DFT results

Task: estimate the r²SCAN+D4 result for Ga3AlSb4 (Pm).
Answer: computed max. energy gap near EF 0.495 eV and computed HOMO-LUMO energy gap ΔEHL 0.495 eV

Q: What does HSE06 give for FrK2F3 (P-3m1)?
A: The computed max. energy gap near EF is 7.076 eV and the computed HOMO-LUMO energy gap ΔEHL is 7.076 eV.

Task: estimate the DSH result for Ga5AlAs5Sb (Pm).
Answer: computed max. energy gap near EF 1.223 eV and computed HOMO-LUMO energy gap ΔEHL 1.223 eV

Task: estimate the HSE06 result for Fr2NaFeCl6 (Fm-3m).
Answer: computed max. energy gap near EF 3.100 eV, computed HOMO-LUMO energy gap ΔEHL 3.100 eV and maximum site-projected spin moment 4.199 μ_B

Q: What does r²SCAN give for a cesium-on-rubidium substitution (7-fold site) in Rb2LiAsO4 (P2_1) (sublattice concentration 1/8)?
A: The computed max. energy gap near EF is 4.598 eV and the computed HOMO-LUMO energy gap ΔEHL is 4.598 eV.

Q: What does HSE06 give for neutral antisite aluminum on the copper sublattice in CuCdAlS3 (Cm) (36-atom simulation cell)?
A: The computed max. energy gap near EF is 1.743 eV and the computed HOMO-LUMO energy gap ΔEHL is 0.000 eV.

Q: What does HSE06 give for Cr substituting for Cu in delafossite CuGaO2 (R-3m) (14.3% Cr)?
A: The computed max. energy gap near EF is 1.062 eV, the computed HOMO-LUMO energy gap ΔEHL is 1.062 eV, the total magnetic moment per cell is 5 μ_B and the maximum site-projected spin moment is 4.019 μ_B.
In experiments on undoped CuGaO2 (R-3m), the band gap is 2.55 eV (powder, optical absorption).

Q: What does r²SCAN+rVV10 give for a gallium-on-silicon substitution in CsSiP2O7F (P2_1) (sublattice concentration 1/4)?
A: The computed max. energy gap near EF is 5.879 eV and the computed HOMO-LUMO energy gap ΔEHL is 0.000 eV.

Q: What does HSE06+D3(BJ) give for Ta2PTe7I2 (P1) (far configuration) (remark: doubtful)?
A: The computed max. energy gap near EF is 0.224 eV.

Q: What does PBEsol give for Li2MnBr4 (Cmmm)?
A: The computed max. energy gap near EF is 1.500 eV and the computed HOMO-LUMO energy gap ΔEHL is 1.500 eV.

Q: What does HSE06+D3(BJ) give for Ga7AlTe4Se4 (P3m1)?
A: The computed max. energy gap near EF is 0.926 eV and the computed HOMO-LUMO energy gap ΔEHL is 0.926 eV.

Task: estimate the HSE06 result for a carbon-on-oxygen substitution (4-fold site) in bridgmanite (MgSiO3) (Pnma) (sublattice concentration 1/24).
Answer: computed max. energy gap near EF 3.128 eV, computed HOMO-LUMO energy gap ΔEHL 3.128 eV, total magnetic moment per cell 2 μ_B and maximum site-projected spin moment 1.028 μ_B
As measured, undoped MgSiO3 (enstatite, Pbca) has a band gap of 8.8 eV (300 K, normal-incidence specular reflectance).